DFT results

PBE+D3 run on tetragonal MnGeAs₂ (manganese germanium diarsenide) (I4̄2d) (remark: in its own antiferromagnetic order) finished: net spin moment = 0.00 μB per atom
PBE+U run on EuMnO3 (Pnma) finished: net spin moment = 2.00 μB per atom
optB88-vdW run on VNaSi₂O₆ pyroxene (remark: in its own antiferromagnetic order) finished: net spin moment = 0.00 μB per atom
rVV10 run on hexagonal Mo₅Ge₃ (P6₃/mcm) finished: net spin moment = 0.00 μB per atom
r2SCAN+rVV10 run on beta-FeSe (P4/nmm) (remark: in its own antiferromagnetic order) finished: net spin moment = 0.00 μB per atom
r2SCAN+D4 run on L21 SnMnPd₂ finished: net spin moment = 1.09 μB per atom; vs measured: saturation moment per atom 1.05 μB (ground state)
vdW-DF-cx run on cubic Eu₃S₄ (europium(II,III) sulfide) (I4̄3d) finished: net spin moment = 2.71 μB per atom
DFT (PBE) run on marcasite chromium diantimonide (remark: in its own antiferromagnetic order) finished: net spin moment = 0.00 μB per atom; vs measured: CrSb2 (I4/mcm): saturation moment per atom 0.4 μB (saturation moment)
vdW-DF3-opt2 run on 1T-TiTe2 (P-3m1) finished: net spin moment = 0.00 μB per atom
RPBE run on rhombohedral CrF₃ (chromium trifluoride) (R3̄c) (remark: in its own antiferromagnetic order) finished: net spin moment = 0.00 μB per atom
BEEF-vdW run on spinel mercury chromium selenide finished: net spin moment = 0.86 μB per atom; vs measured: saturation moment per atom 0.806 μB (spinel)
B3LYP run on D022 Pt₃V finished: net spin moment = 0.33 μB per atom; vs measured: saturation moment per atom 0.025 μB (4.2 K, high-field magnetization to 150 kOe)